compound, symmetry, system, theory, remark, result, lab value
InGa2As2Sb, No. 156, "neutral vacant Sb site (Va_Sb), 24-atom cell, from the pure elements", LDA, -, formation energy 2.59 eV, -
ScSbSeTe2, No. 160, "I dopant on a Te site (I_Te) (next to 3 Sc), 1 in 14", PET-OMAD-S (machine-learned potential), doubtful: it includes the strain energy of another functional's geometry, substitution energy -0.68 eV, -
Al5In3O12, P1, -, PBE, -, E_f -2.38 eV atom⁻¹, -
ordered In0.5Al0.5N, No. 33, "(100) facet, 14.4 Å film", LAK, -, EA 4.06 eV, -
Sr2Ni2SiGe, No. 25, -, PBE, -, average DOS within approximately ±0.4 eV of the Fermi level 0.815 states/eV per atom, -
MgZnO2, Pmc21, "(010) surface, 16.8 Å film", HSE06@PBE, -, calculated direct band gap 3.443 eV, "MgZnO2 (alloy, P63mc): band gap = 4.5 eV (film)"
rock salt strontium sulfide, No. 225, "(110) facet, 12.7 Å film", HSE06@PBE, -, valence band maximum below the vacuum level 4.83 eV, -
TiNiSi2, Pmn21, "(100) surface, 7.6 Å film", r2SCAN, doubtful: it includes the strain energy of another functional's geometry, surface energy per unit area 1.49 J m⁻², -
HfZr3S8, P1, -, PBE, -, hole eff. mass (directional harmonic avg.) 0.376 m_0, -
monoclinic copper germanium sulfide, -, "(010) facet, 5.7 Å film", r²SCAN+D3(BJ)-ATM, -, surface energy per unit area 0.59 J m⁻², -
BaAgAs, No. 194, "(11-20) facet, 9.1 Å film", PBEsol, -, calculated direct band gap 0.482 eV, -
LaYZr2O7, No. 74, -, PBE, -, volume per atom 14.0 Å3/atom, -
In2Al5GaN2As6, Cm, -, PBEsol0, -, calculated band gap 1.16 eV, -
Ti3PdSi4, No. 6, "Bi dopant on a Si site (Bi_Si) (site 4 of 4), 12.5% Bi", r2SCAN, -, average DOS within approximately ±0.4 eV of the Fermi level 0.548 states/eV per atom, -
Ru2Pt, No. 71, "(001) facet, 12.4 Å film", r²SCAN+D3(BJ)-ATM, -, average DOS within approximately ±0.2 eV of the Fermi level 1.403 states/eV per atom, -
ZrTiN2, P4/mmm, "(110) surface, 6.6 Å film", PBEsol, -, workfunction 2.49 eV, -